Within hybrid DFT (HSE06), crednerite CuMnO2 is found to have a modulus of elasticity in shear (isotropic) of 45.9 GPa, a polycrystalline Young's modulus E of 122 GPa, a Poisson's ratio (polycrystalline average) of 0.331, an elastic stiffness constant C11 of 118 GPa, an elastic stiffness constant C12 of 53.3 GPa and an elastic stiffness constant C13 of 71.8 GPa.
Fe5O12Tb3 [#230] was studied in hybrid DFT (HSE06), where its modulus of elasticity in shear (isotropic) equals 79.6 GPa, its polycrystalline Young's modulus E equals 206 GPa, its Poisson's ratio (polycrystalline average) equals 0.294, its elastic stiffness constant C11 equals 275 GPa, its elastic stiffness constant C12 equals 113 GPa and its elastic stiffness constant C13 equals 113 GPa.
Within SCAN, BIBO (B3BiO6) is found to have a modulus of elasticity in shear (isotropic) of 33.1 GPa, a polycrystalline Young's modulus E of 82.2 GPa, a Poisson's ratio (polycrystalline average) of 0.243, an elastic stiffness constant C11 of 225 GPa, an elastic stiffness constant C12 of 64.8 GPa and an elastic stiffness constant C13 of 71.8 GPa.
Within BLYP, Mg48Si34O85(OH)62 [Pm] is found to have a modulus of elasticity in shear (isotropic) of 35.6 GPa, a polycrystalline Young's modulus E of 87.9 GPa, a Poisson's ratio (polycrystalline average) of 0.233, an elastic stiffness constant C11 of 55.0 GPa, an elastic stiffness constant C12 of 9.0 GPa and an elastic stiffness constant C13 of 11.4 GPa.
GeLi2O3 [#36] was studied in MS2, where its modulus of elasticity in shear (isotropic) equals 43.8 GPa, its polycrystalline Young's modulus E equals 111 GPa, its Poisson's ratio (polycrystalline average) equals 0.262, its elastic stiffness constant C11 equals 136 GPa, its elastic stiffness constant C12 equals 49.8 GPa and its elastic stiffness constant C13 equals 51.2 GPa.
chalcopyrite CuGaTe2 was studied in hybrid DFT (HSE06), where its modulus of elasticity in shear (isotropic) equals 27.0 GPa, its polycrystalline Young's modulus E equals 69.1 GPa, its Poisson's ratio (polycrystalline average) equals 0.277, its elastic stiffness constant C11 equals 74.9 GPa, its elastic stiffness constant C12 equals 39.2 GPa and its elastic stiffness constant C13 equals 40.1 GPa. As measured, CuGaTe2 (I-42d) has a Young's modulus of 60.4 GPa (chalcopyrite, ultrasound).
goslarite (ZnSO4·7H2O) was studied in AM05, where its modulus of elasticity in shear (isotropic) equals 12.6 GPa, its polycrystalline Young's modulus E equals 32.3 GPa, its Poisson's ratio (polycrystalline average) equals 0.285, its elastic stiffness constant C11 equals 41.4 GPa, its elastic stiffness constant C12 equals 19.2 GPa and its elastic stiffness constant C13 equals 17.1 GPa.
triclinic CuO4W [#2] was studied in BEEF-vdW, where its modulus of elasticity in shear (isotropic) equals 40.5 GPa, its polycrystalline Young's modulus E equals 102 GPa, its Poisson's ratio (polycrystalline average) equals 0.263, its elastic stiffness constant C11 equals 134 GPa, its elastic stiffness constant C12 equals 76.1 GPa and its elastic stiffness constant C13 equals 71.9 GPa.
alpha-AsGaO4 was studied in revPBE, where its modulus of elasticity in shear (isotropic) equals 23.4 GPa, its polycrystalline Young's modulus E equals 57.0 GPa, its Poisson's ratio (polycrystalline average) equals 0.218, its elastic stiffness constant C11 equals 53.9 GPa, its elastic stiffness constant C12 equals 17.2 GPa and its elastic stiffness constant C13 equals 22.1 GPa. As measured, it has a C11 of 59.32 GPa (single crystal, Brillouin spectroscopy) and a C12 of 21.1 GPa (single crystal, Brillouin spectroscopy).
γ-CuI [#216] was studied in rev-vdW-DF2, where its modulus of elasticity in shear (isotropic) equals 14.1 GPa, its polycrystalline Young's modulus E equals 38.0 GPa, its Poisson's ratio (polycrystalline average) equals 0.351, its elastic stiffness constant C11 equals 53.3 GPa, its elastic stiffness constant C12 equals 37.3 GPa and its elastic stiffness constant C13 equals 37.3 GPa. When CuI (F-43m) is measured, the C11 is 45.1 GPa (sphalerite) and the C12 is 30.7 GPa (sphalerite).
CCr2Ga [#194] was studied in DFT (PBE), where its modulus of elasticity in shear (isotropic) equals 115 GPa, its polycrystalline Young's modulus E equals 280 GPa, its Poisson's ratio (polycrystalline average) equals 0.222, its elastic stiffness constant C11 equals 309 GPa, its elastic stiffness constant C12 equals 76.4 GPa and its elastic stiffness constant C13 equals 108 GPa.
α-AgGaO2 was studied in DFT (r2SCAN), where its modulus of elasticity in shear (isotropic) equals 48.4 GPa, its polycrystalline Young's modulus E equals 132 GPa, its Poisson's ratio (polycrystalline average) equals 0.362, its elastic stiffness constant C11 equals 256 GPa, its elastic stiffness constant C12 equals 94.2 GPa and its elastic stiffness constant C13 equals 80.1 GPa.
Bi2MnTe4 [#166] was studied in optB86b-vdW, where its modulus of elasticity in shear (isotropic) equals 19.1 GPa, its polycrystalline Young's modulus E equals 48.0 GPa, its Poisson's ratio (polycrystalline average) equals 0.261, its elastic stiffness constant C11 equals 66.6 GPa, its elastic stiffness constant C12 equals 22.3 GPa and its elastic stiffness constant C13 equals 22.8 GPa.
Within DFT-LDA, Cl4Cs2Cu [#62] is found to have a modulus of elasticity in shear (isotropic) of 5.49 GPa, a polycrystalline Young's modulus E of 15.1 GPa, a Poisson's ratio (polycrystalline average) of 0.371, an elastic stiffness constant C11 of 31.8 GPa, an elastic stiffness constant C12 of 9.4 GPa and an elastic stiffness constant C13 of 16.2 GPa.
HfB2O5 [P21/c] was studied in SCAN, where its modulus of elasticity in shear (isotropic) equals 154 GPa, its polycrystalline Young's modulus E equals 383 GPa, its Poisson's ratio (polycrystalline average) equals 0.246, its elastic stiffness constant C11 equals 441 GPa, its elastic stiffness constant C12 equals 153 GPa and its elastic stiffness constant C13 equals 121 GPa.
Al6Ca4O16W [#217] was studied in PBE+D3 (remark: D3 may have made this false), where its modulus of elasticity in shear (isotropic) equals 33.5 GPa, its polycrystalline Young's modulus E equals 88.6 GPa, its Poisson's ratio (polycrystalline average) equals 0.323, its elastic stiffness constant C11 equals 107 GPa, its elastic stiffness constant C12 equals 71.7 GPa and its elastic stiffness constant C13 equals 71.7 GPa.
IK [#225] was studied in SCAN, where its modulus of elasticity in shear (isotropic) equals 6.79 GPa, its polycrystalline Young's modulus E equals 17.3 GPa, its Poisson's ratio (polycrystalline average) equals 0.277, its elastic stiffness constant C11 equals 32.0 GPa, its elastic stiffness constant C12 equals 3.4 GPa and its elastic stiffness constant C13 equals 3.4 GPa. Experimentally, it has a shear modulus of 6 GPa, a Young's modulus of 14 GPa, a Poisson's ratio of 0.283 (rock salt, single crystal, 300 K, Hill average of single-crystal constants, ultrasonic pulse), a C11 of 27.1 GPa (cubic, single crystal, 300 K) and a C12 of 4.3 GPa (cubic, single crystal, 298 K).
B4Fe3GdO12 [#155] was studied in revPBE, where its modulus of elasticity in shear (isotropic) equals 48.6 GPa, its polycrystalline Young's modulus E equals 131 GPa, its Poisson's ratio (polycrystalline average) equals 0.350, its elastic stiffness constant C11 equals 272 GPa, its elastic stiffness constant C12 equals 155 GPa and its elastic stiffness constant C13 equals 84.5 GPa.
Within SCAN, antifluorite Mg2Sn [#225] is found to have a modulus of elasticity in shear (isotropic) of 36.1 GPa, a polycrystalline Young's modulus E of 86.1 GPa, a Poisson's ratio (polycrystalline average) of 0.192, an elastic stiffness constant C11 of 88.3 GPa, an elastic stiffness constant C12 of 25.8 GPa and an elastic stiffness constant C13 of 25.8 GPa. Experiment gives it a shear modulus of 34.2 GPa (single crystal, isotropic average of measured single-crystal elastic constants), a C11 of 82.4 GPa and a C12 of 20.8 GPa (sound velocities).
LiN3 [#12] was studied in HSE06+D3, where its modulus of elasticity in shear (isotropic) equals 18.7 GPa, its polycrystalline Young's modulus E equals 48.5 GPa, its Poisson's ratio (polycrystalline average) equals 0.295, its elastic stiffness constant C11 equals 74.3 GPa, its elastic stiffness constant C12 equals 21.6 GPa and its elastic stiffness constant C13 equals 14.9 GPa.
Within BEEF-vdW, MnP-type CoP is found to have a modulus of elasticity in shear (isotropic) of 108 GPa, a polycrystalline Young's modulus E of 270 GPa, a Poisson's ratio (polycrystalline average) of 0.257, an elastic stiffness constant C11 of 335 GPa, an elastic stiffness constant C12 of 125 GPa and an elastic stiffness constant C13 of 110 GPa.
Within DFT (r2SCAN), B1 FRb is found to have a modulus of elasticity in shear (isotropic) of 14.1 GPa, a polycrystalline Young's modulus E of 36.7 GPa, a Poisson's ratio (polycrystalline average) of 0.298, an elastic stiffness constant C11 of 64.8 GPa, an elastic stiffness constant C12 of 13.0 GPa and an elastic stiffness constant C13 of 13.0 GPa. Measurements on FRb (Fm-3m) find a shear modulus of 12.84 GPa (rock salt, 295 K, Hill average of single-crystal constants, ultrasonic pulse), a Young's modulus of 33.35 GPa (NaCl structure, polycrystal, 298 K, Voigt-Reuss-Hill average of single-crystal constants, from single-crystal elastic constants), a Poisson's ratio of 0.299 (NaCl structure, polycrystal, 298 K, Voigt-Reuss-Hill average of single-crystal constants, from single-crystal elastic constants), a C11 of 55.09 GPa (NaCl type, single crystal, 300 K, adiabatic) and a C12 of 12.55 GPa (NaCl structure, single crystal, adiabatic, extrapolated to 0 K).
Within RPBE, η′-Cu6Sn5 is found to have a modulus of elasticity in shear (isotropic) of 32.0 GPa, a polycrystalline Young's modulus E of 83.5 GPa, a Poisson's ratio (polycrystalline average) of 0.306, an elastic stiffness constant C11 of 123 GPa, an elastic stiffness constant C12 of 49.5 GPa and an elastic stiffness constant C13 of 47.1 GPa. Experimentally, it has a shear modulus of 32.68 GPa (293 K, from Young's modulus and Poisson's ratio measured in compression), a Young's modulus of 130 GPa (nanoindentation) and a Poisson's ratio of 0.31 (ultrasonic pulse-echo).
B4C [#8] was studied in BLYP, where its modulus of elasticity in shear (isotropic) equals 204 GPa, its polycrystalline Young's modulus E equals 471 GPa and its Poisson's ratio (polycrystalline average) equals 0.154. Experiment gives B4C (R-3m) a shear modulus of 185 GPa (298 K) and a Young's modulus of 448 GPa (ceramic, hot pressed). Experiment gives B4C (rhombohedral boron carbide, R-3m) a Poisson's ratio of 0.173 (ceramic, 300 K, resonant ultrasound spectroscopy).
Within vdW-DF3-opt2, delafossite CoO2Pd [#166] is found to have a modulus of elasticity in shear (isotropic) of 88.8 GPa, a polycrystalline Young's modulus E of 235 GPa, a Poisson's ratio (polycrystalline average) of 0.321, an elastic stiffness constant C11 of 325 GPa, an elastic stiffness constant C12 of 128 GPa and an elastic stiffness constant C13 of 141 GPa.
Within HSEsol, NH4Cl [P-43m] is found to have a modulus of elasticity in shear (isotropic) of 14.8 GPa, a polycrystalline Young's modulus E of 37.6 GPa, a Poisson's ratio (polycrystalline average) of 0.272, an elastic stiffness constant C11 of 48.9 GPa, an elastic stiffness constant C12 of 16.8 GPa and an elastic stiffness constant C13 of 16.8 GPa.
Within r²SCAN+D4, AlB2-type TiB2 [P6/mmm] is found to have a modulus of elasticity in shear (isotropic) of 275 GPa, a polycrystalline Young's modulus E of 613 GPa, a Poisson's ratio (polycrystalline average) of 0.116, an elastic stiffness constant C11 of 692 GPa, an elastic stiffness constant C12 of 67.0 GPa and an elastic stiffness constant C13 of 106 GPa. When TiB2 (P6/mmm) is measured, the shear modulus is 263 GPa (isotropic average), the Young's modulus is 530 GPa (ceramic, 298 K, approximate, sonic velocity), the Poisson's ratio is 0.11 (AlB2 type), the C11 is 660 GPa (single crystal, dynamic resonance), the C12 is 48 GPa (single crystal, dynamic resonance) and the C13 is 93 GPa (single crystal, dynamic resonance).
Within rev-vdW-DF2, rock-salt CaTe [#225] is found to have a modulus of elasticity in shear (isotropic) of 25.8 GPa, a polycrystalline Young's modulus E of 63.5 GPa, a Poisson's ratio (polycrystalline average) of 0.231, an elastic stiffness constant C11 of 92.5 GPa, an elastic stiffness constant C12 of 12.8 GPa and an elastic stiffness constant C13 of 12.8 GPa.
ZrB12 [Fm-3m] was studied in RPBE, where its modulus of elasticity in shear (isotropic) equals 200 GPa, its polycrystalline Young's modulus E equals 464 GPa, its Poisson's ratio (polycrystalline average) equals 0.157, its elastic stiffness constant C11 equals 421 GPa, its elastic stiffness constant C12 equals 128 GPa and its elastic stiffness constant C13 equals 128 GPa. As measured, it has a C11 of 443 GPa (low-temperature measurement) and a C12 of 129 GPa (low-temperature measurement).
Ba2YCu3O7 [Pmmm] was studied in DFT-LDA, where its modulus of elasticity in shear (isotropic) equals 69.2 GPa, its polycrystalline Young's modulus E equals 180 GPa, its Poisson's ratio (polycrystalline average) equals 0.298, its elastic stiffness constant C11 equals 258 GPa, its elastic stiffness constant C12 equals 146 GPa and its elastic stiffness constant C13 equals 87.1 GPa. In the lab, it shows a shear modulus of 38.9 GPa (207 K, bulk YBCO with microcracks), a Young's modulus of 182 GPa (orthorhombic, 300 K, self-flux grown, AFM force spectroscopy) and a Poisson's ratio of 0.26 (nominal oxygen content).
Within rVV10, zinc-blende CdS is found to have a modulus of elasticity in shear (isotropic) of 15.2 GPa, a polycrystalline Young's modulus E of 41.7 GPa, a Poisson's ratio (polycrystalline average) of 0.375, an elastic stiffness constant C11 of 66.4 GPa, an elastic stiffness constant C12 of 49.9 GPa and an elastic stiffness constant C13 of 49.9 GPa. In experiments on CdS (P63mc), the shear modulus is 15 GPa and the Poisson's ratio is 0.364 (isotropic average of measured elastic constants). In experiments on CdS (hexagonal, P63mc), the Young's modulus is 42 GPa (293 K, polycrystal average from single-crystal data).
powellite (CaMoO4) was studied in r²SCAN+D4, where its modulus of elasticity in shear (isotropic) equals 42.3 GPa, its polycrystalline Young's modulus E equals 109 GPa, its Poisson's ratio (polycrystalline average) equals 0.292, its elastic stiffness constant C11 equals 157 GPa, its elastic stiffness constant C12 equals 68.2 GPa and its elastic stiffness constant C13 equals 51.1 GPa. In experiments on it, the shear modulus is 40 GPa (tetragonal, single crystal, 298 K, Hill average of single-crystal constants, adiabatic, ultrasonic pulse), the Young's modulus is 103 GPa, the Poisson's ratio is 0.29, the C11 is 145 GPa (tetragonal, single crystal, 298 K), the C12 is 64.8 GPa (single crystal, 293 K) and the C13 is 48.43 GPa (single crystal).